Computed values

| Compound | Symmetry | Case | Theory | Remark | Result | expt. |
|---|---|---|---|---|---|---|
| YHf2N3 | Immm | neutral N vacancy (site 1 of 2), 30-atom cell | r2SCAN meta-GGA | - | average outward displacement of the defect's nearest neighbors 0.049 Å; largest displacement of a host atom 0.091 Å | - |
| Sb2TeSe2 | C2/m | - | rev-vdW-DF2 | - | atomic volume 29.0 Å³ per atom | Sb2TeSe2 (R3m): volume = 28.79 Å³/atom (diffraction) |
| Zn7S4Se3 | R3m | - | GGA-PBEsol | - | theoretical largest gap near EF 1.403 eV; theoretical HOMO-LUMO gap 1.403 eV | - |
| Fe15GaGe4 | P4/mmm | silicon on the germanium site (site 2 of 2), doped with 25% silicon | GGA-PBEsol | - | density of states within about 0.4 eV of the Fermi energy 0.831 states/eV per atom; near-EF spin polarization -50.02 %; total spin magnetic moment of the cell 31.82 Bohr magnetons; maximum local spin moment 2.292 Bohr magnetons | - |
| mu-Nb7Fe6 | - | (10-11) slab, 12.6 Å thick layer | N12 | doubtful: it includes the strain energy of another functional's geometry | γ_surf 3.08 J/m² | - |
| Mg2ScSn3 | Cmmm | - | r2SCAN-L | doubtful: it includes the strain energy of another functional's geometry | enthalpy of formation -0.24 eV atom⁻¹ | - |
| PdAuBi6 | R-3 | - | HSE03 | - | density of states within about 0.4 eV of the Fermi energy 0.448 states/eV per atom | - |
| ZnCr2Te4 | Fd-3m | neutral Te vacancy, 28-atom cell, from the pure elements | r2SCAN+rVV10 | doubtful: it includes the strain energy of another functional's geometry | defect formation enthalpy ΔHf 2.63 eV | - |
| cubic Hf3N4 | - | nickel on the hafnium site, site fraction 1/12 | GGA-PBEsol | doubtful: the moment doesn't fit the electron count, so bands are partly filled on this k-mesh | total spin magnetic moment of the cell 1.404 Bohr magnetons; maximum local spin moment 0.693 Bohr magnetons | - |
| ScBiSe | P4/nmm | - | r2SCAN meta-GGA | - | density of states within about 0.2 eV of the Fermi energy 0.474 states/eV per atom | - |
| SrAg2Te2 | P-3m1 | - | PET-OMat-S (machine-learned potential) | without LO-TO splitting | highest Γ-point phonon frequency 124 cm^-1 | - |
| TaMo3S7Te | P3m1 | antimony on the sulfur site (site 1 of 7), site fraction 1/28 | r2SCAN+D3(BJ) | - | length of lattice vector a 3.243 Å; lattice parameter c 25.36 Å; average bond length at the dopant site (3 nearest neighbors) 2.866 Å; per-atom volume change ΔV/V0 1.316 % | - |
| LaH2Cl | R-3m | isolated sheet, 2 ML | DFT-LDA | - | ionisation energy 6.23 eV | - |
| CdSiP2 | I-42d | vanadium on the cadmium site, site fraction 1/10 | GGA-PBEsol | - | total spin magnetic moment of the cell 3 Bohr magnetons; maximum local spin moment 2.095 Bohr magnetons | - |
| Li3YAs2 | P-3m1 | (10-10) slab, 10.9 Å thick layer | r2SCAN+SOC | - | electron affinity χ 3.50 eV | - |
| UPb2 | Cmmm | - | GGA-PBEsol | - | magnetic moment 0.91 μB per atom | - |
| Gd2Ge2O7 | P1 | neutral Gd vacancy (site 2 of 4), 44-atom cell | HISS | doubtful | theoretical largest gap near EF 2.770 eV; theoretical HOMO-LUMO gap 1.162 eV; total spin magnetic moment of the cell 48 Bohr magnetons; maximum local spin moment 6.949 Bohr magnetons | - |
| CrRh4 | I4/m | - | GGA-PBEsol | - | lowest zone-center optical phonon frequency (negative if imaginary) 164.6 cm^-1 | - |
| Y5PdIn4 | P4/mmm | (110) slab, 9.9 Å thick layer | DFT-LDA | - | WF 3.12 eV | - |
| SrRuPF | P4/nmm | - | vdW-DF3-opt1 | doubtful: it includes the strain energy of another functional's geometry | enthalpy of formation -2.17 eV atom⁻¹ | - |
| ordered Sr2Mo0.5W0.5O4 | Cmmm | - | HSE06 hybrid DFT | - | maximum local spin moment 2.133 Bohr magnetons | - |
| Ag2CuIn4 | C2/m | (001) slab, 10.5 Å thick layer | GGA-PBEsol | - | WF 4.05 eV | - |
| FeCo4Ni3 | Pm | - | r2SCAN meta-GGA | - | magnetic moment 1.52 μB per atom | - |
| Ti2Pt9Zn | P4/mmm | silver on the platinum site (site 4 of 4), site fraction 1/18 | r2SCAN meta-GGA | - | density of states within about 0.4 eV of the Fermi energy 0.432 states/eV per atom | - |